DFT results

1. alpha-YC2, -2% uniaxial strain along [110]: N12 calculated band-gap energy 0.00 eV; vs experimental value: unstrained YC2 (CaC2 type (C11a), body-centred tetragonal, I4/mmm): band gap 0 eV (a metal, no gap)
2. PtCu [P4/mmm], on the lattice of PtPd: r²SCAN calculated band-gap energy 0.00 eV
3. ordered Cd0.5Hg0.5C2N2S2 [I-4]: AM05 calculated band-gap energy 2.52 eV; vs experimental value: band gap 3.27 eV
4. AgInSn2 [Pmm2]: LAK calculated band-gap energy 0.00 eV
5. KRb3SeSO6 [P3m1]: HSE06 calculated band-gap energy 5.59 eV
6. Hf2AlSi2 [Immm], +0.8% biaxial strain in the (010) plane: r²SCAN calculated band-gap energy 0.00 eV
7. Ba3Sr5Sn16 [Pm]: r²SCAN calculated band-gap energy 0.17 eV
8. ordered Mg0.5Cd0.5S [R3m], +0.75% biaxial strain in the (0001) plane: HSE06 calculated band-gap energy 2.96 eV
9. ordered Sn0.25Si0.25Ge0.5 [Pmm2], -1.6% uniaxial strain along [100]: HSE06 calculated band-gap energy 0.00 eV
10. In2Se [P-3m1]: PBEsol+SOC calculated band-gap energy 0.00 eV
11. MoV3C4 [Pmm2]: r2SCAN+rVV10 calculated band-gap energy 0.00 eV
12. SrRuTeO6 [P312], at 20 GPa: TPSSh calculated band-gap energy 1.09 eV
13. Mg3Au2Ag [P4/mmm]: r²SCAN calculated band-gap energy 0.00 eV
14. MgPb2SnSe4 [C2/m]: HSE06 calculated band-gap energy 0.74 eV
15. Ni2AgAu [P2/m]: HSE06 (remark: doubtful: the cell isn't fully relaxed) calculated band-gap energy 0.00 eV
16. wurtzite CdSe [P6_3mc], -2.25% uniaxial strain along [11-20], other dimensions held: DD-r2SCANH calculated band-gap energy 1.68 eV; vs experimental value: unstrained CdSe (P63mc): band gap 1.7 eV (300 K)
17. CsCl-type FeSi, at 6 GPa: GW (G0W0 from PBEsol) calculated band-gap energy 0.00 eV; vs experimental value: FeSi (B20 (ε), P213) at ambient pressure: band gap 0.05 eV
18. Li6ZrSn [Amm2], on the lattice of Mg6ZrSn: HISS calculated band-gap energy 0.00 eV
19. defect chalcopyrite MnGa2S4, -1.5% biaxial strain in the (001) plane: rVV10+U calculated band-gap energy 2.17 eV; vs experimental value: unstrained MnGa2S4 (I-4): band gap 3.47 eV (single crystal, in the basal plane, spectroscopic ellipsometry)
20. ZrO2 [P42/nmc], +1% uniaxial strain along [100]: HSE06 calculated band-gap energy 5.66 eV; vs experimental value: unstrained ZrO2 (tetragonal, P42/nmc): band gap 5.8 eV
21. ZrZnIn [P6_3/mmc]: LDA calculated band-gap energy 0.00 eV
22. BaCuGaSn2 [I4mm], on the lattice of BaPtGaSn2: HSE06 calculated band-gap energy 0.00 eV
23. RbNa2SbO4 [I-42m], +3% biaxial strain in the (001) plane: HISS calculated band-gap energy 5.23 eV
24. Li3AgSi2O6 [P2_1]: CAM-B3LYP calculated band-gap energy 7.05 eV
25. ordered CaS0.5Se0.5 [R-3m], -1.5% biaxial strain in the (0001) plane: r²SCAN calculated band-gap energy 2.45 eV
26. HfTiSn [I4mm]: HSE06 calculated band-gap energy 0.00 eV
27. Ag6TeS6 [R-3m]: HISS calculated band-gap energy 0.00 eV
28. beta-SeO2, +1.6% biaxial strain in the (001) plane: evGW@r2SCAN calculated band-gap energy 6.21 eV
29. SnPbTe2 [R-3m]: HSE06 calculated band-gap energy 0.72 eV
30. AuAg4Sn [C2/m]: HSE06 calculated band-gap energy 0.00 eV
31. Nb4RuMo3 [P4/mmm]: HSE06 calculated band-gap energy 0.00 eV
32. ordered CdSe0.6Te0.4 [Imm2]: evGW@r2SCAN calculated band-gap energy 1.40 eV; vs experimental value: CdSe0.6Te0.4 (hexagonal, P63mc): band gap 1.55 eV (film, optical absorption)